Q: What does MS0 give for Se(Sb) in monoclinic Zn2Si2As3Sb in C2, no. 5 (1 in 4)?
A: The calculated max. energy gap near EF is 0.897 eV and the calculated HOMO-LUMO gap is 0.000 eV.

Task: estimate the HISS result for Ni substituting for Al (6-fold site) in sillimanite (Al2SiO5) in Pnma (1 in 8) (remark: doubtful).
Answer: calculated max. energy gap near EF 2.954 eV
Measurements on undoped Al2SiO5 (Pnma) find a band gap of 9.1 eV (single crystal, XPS valence edge plus core-level electron energy loss onset).

Task: estimate the optB88-vdW result for Cl(O) (site 5 of 8) in monoclinic magnesium scandium gallium oxide (Mg2Sc3GaO8) in Cm, no. 8 (1 in 16).
Answer: calculated max. energy gap near EF 3.340 eV and calculated HOMO-LUMO gap 0.000 eV

Task: estimate the HISS result for a nanosheet of SnZnSeTe.
Answer: calculated max. energy gap near EF 2.119 eV and calculated HOMO-LUMO gap 2.119 eV